Simulation summary

[HSE06+D3(BJ)] PtSe6SnZr in Cm, no. 8: atomic volume = 22.5 Å^3/atom
[r²SCAN+D3(BJ)] SSe3Sn3Te2 in P3m1, no. 156: atomic volume = 27.7 Å^3/atom
[DFT (PBEsol)] NiB in Pnma: atomic volume = 7.9 Å^3/atom; vs experiment: NiB (Cmcm): volume = 8.02 Å³/atom (diffraction)
[DFT (PBEsol)] Mo3Pt in P2/m, no. 10: atomic volume = 15.2 Å^3/atom; vs experiment: Mo3Pt (Pm-3n): volume = 15.50 Å³/atom (diffraction)
[DFT (r2SCAN)] Co2PdSn4 in R-3m: atomic volume = 18.8 Å^3/atom
[DFT (r2SCAN)] CuPt4 in I4/m, no. 87, under biaxial strain of -1.6% in the (001) plane: atomic volume = 14.5 Å^3/atom
[hybrid DFT (HSE06)] aluminum arsenate (AlAsO4) in I-4, no. 82, under biaxial strain of +1% in the (001) plane: atomic volume = 17.1 Å^3/atom; vs experiment: unstrained AlAsO4 (P3121): volume = 13.66 Å³/atom (diffraction)
[DFT (r2SCAN)] BaCa2O2S2Sr in P3m1, no. 156: atomic volume = 24.6 Å^3/atom
[DFT (r2SCAN)] Br3CaIK2 in Cm, no. 8, +3% [010] uniaxial strain: atomic volume = 35.6 Å^3/atom
[PBEsol+D3(BJ)] H2NNa in P-421m, no. 113, under biaxial strain of -0.5% in the (001) plane: atomic volume = 8.6 Å^3/atom; vs experiment: unstrained H2NNa (Fddd): volume = 11.79 Å³/atom (diffraction)
[DFT (LDA)] L12 Rh3Zr: atomic volume = 14.6 Å^3/atom; vs experiment: volume = 14.68 Å³/atom (diffraction)
[N12] BaO6PbTi2 in Pmm2, no. 25: atomic volume = 12.8 Å^3/atom
[CHGNet 0.3.0 (machine-learned potential)] MgPbS4SnZn in P2/m, no. 10: atomic volume = 21.2 Å^3/atom
[WC] TiAuIn in F-43m, +3% biaxial strain in the (001) plane: atomic volume = 21.1 Å^3/atom
[DFT (PBEsol)] Lu2AlInO6 in P21/c: atomic volume = 11.2 Å^3/atom
[MS1] AlAs3Sb2 in P-3m1, no. 164: atomic volume = 22.2 Å^3/atom
[DFT (PBEsol)] Cu3La in R-3m, no. 166: atomic volume = 18.1 Å^3/atom
[PET-MAD-S 1.6 (machine-learned potential)] ZrS in P4/nmm (remark: doubtful: it relaxed to a cell whose proportions differ from the given one's by over 8%): atomic volume = 18.7 Å^3/atom; vs experiment: volume = 19.88 Å³/atom (diffraction)
[r²SCAN+rVV10] S2Se4Sn2V in P3m1, no. 156: atomic volume = 23.5 Å^3/atom
[PET-OMAD-S (machine-learned potential)] PbSeSnTe in Pmm2, no. 25: atomic volume = 30.7 Å^3/atom
[DFT (LDA)] Sc3PtGa5 in P-62m: atomic volume = 16.6 Å^3/atom
[TM] Al3BP3Sb in P3m1, no. 156, at a pressure of 4 GPa: atomic volume = 18.9 Å^3/atom
[r²SCAN+D3(BJ)] AsClSe in P63mc, no. 186: atomic volume = 23.9 Å^3/atom
[PET-MAD-S 1.6 (machine-learned potential)] AgGaHf4 in I422, no. 97: atomic volume = 20.3 Å^3/atom